HSE06@PBE run on WSSe (Pm), neutral Se vacancy (site 4 of 4), 24-atom cell finished: computed widest band gap in the vicinity of the Fermi level = 0.907 eV, computed gap between the highest occupied and lowest unoccupied levels = 0.907 eV [experiment: WSSe (P3m1): optical gap 1.89 eV (film, 1 layer, 4 K, reflectance contrast and photoluminescence)]
GGA-PBE run on MnFeNi2 (I-4m2), (100) surface, 3.6 Å film finished: mean NN distance = 2.392 Å, z_max − z_min of the slab's atomic positions = 2.548 Å, shortest interatomic contact = 2.364 Å
SevenNet-l3i5 (machine-learned potential) run on tantalum tungsten titanium carbide TaWTi6C8 (P2/m, #10) finished: transverse elastic wave velocity in the polycrystal = 4.642 km s⁻¹, Debye temperature from elastic constants = 702.5 K
r²SCAN run on As1 Nb1 P1 (C2/m, #12), Se atom occupying a P lattice site (Se_{P}), 1 in every 12 substituted (remark: doubtful: it includes the strain energy of another functional's geometry) finished: ΔE_sub = 0.05 eV